First-principles data

Compound & Space group & Case & expt. & Functional & Remark & Result \\
\hline
ordered InTe$_{0.5}$Se$_{0.5}$ & Ima2, No. 46 & - & - & PET-MAD-S 1.6 (machine-learned potential) & - & atomic volume 30.9 Å³/atom \\
Cs$_4$CuKO$_2$Te & P4/mmm, No. 123 & - & - & DD-r2SCANH & - & theoretical E$_g$ 3.01 eV \\
Br$_3$Ge & R$\bar{3}$, No. 148 & using the GeI$_3$ cell parameters & - & r2SCAN+D3(BJ) & - & CBM effective mass 1.47 mₑ \\
BiN2F5 & Immm & on the lattice of SbN2F5 & - & rev-vdW-DF2 & - & theoretical smallest direct gap 2.262 eV \\
beta-CNb$_2$ & P$\bar{3}$1m, No. 162 & applied [11$\bar{2}$0]–[1$\bar{1}$00] shear of +1.12% & - & DFT (PBEsol) & - & DOS within ~0.2 eV of E$_F$ 0.437 states/eV per atom; strain energy 0.718 meV per atom; τ 1.461 GPa \\
MoTe$_2$ & C2/m, No. 12 & - & MoTe2 (P21/m): formation enthalpy -84 kJ/mol (powder, 298.15 K, quoted from O'Hare and Hope) & optB88-vdW & doubtful: it includes the strain energy of another functional's geometry & ΔH$_f$ -0.22 eV per atom \\
Ta2MoO8 & Cmm2 & +6.75% shear strain between [010] and [001] & - & SCAN & doubtful: the cells may differ in a second way, such as a distortion that only some of them made, so their differences needn't come from the stated change & CBM effective mass 1.80 mₑ \\
Ca$_4$HfS$_{12}$Zr$_3$ & Pm, No. 6 & - & - & v2-sregTM & - & theoretical smallest direct gap 0.849 eV \\
cubic RuSe$_2$ & - & - & - & optB88-vdW & - & B$_0$ 133 GPa \\
CdO$_4$SnZn & P2/m, No. 10 & - & - & HLE16 & - & m$_h$* (harmonic average over directions) 1.969 mₑ; median of the optical transition energies 8.760 eV \\
Al$_9$CoRuW & R3, No. 146 & - & - & PET-OMat-S (machine-learned potential) & - & atomic volume 14.7 Å³/atom \\
In$_3$S$_6$Sc & R$\bar{3}$, No. 148 & - & - & DFT (PBEsol) & - & atomic volume 21.6 Å³/atom \\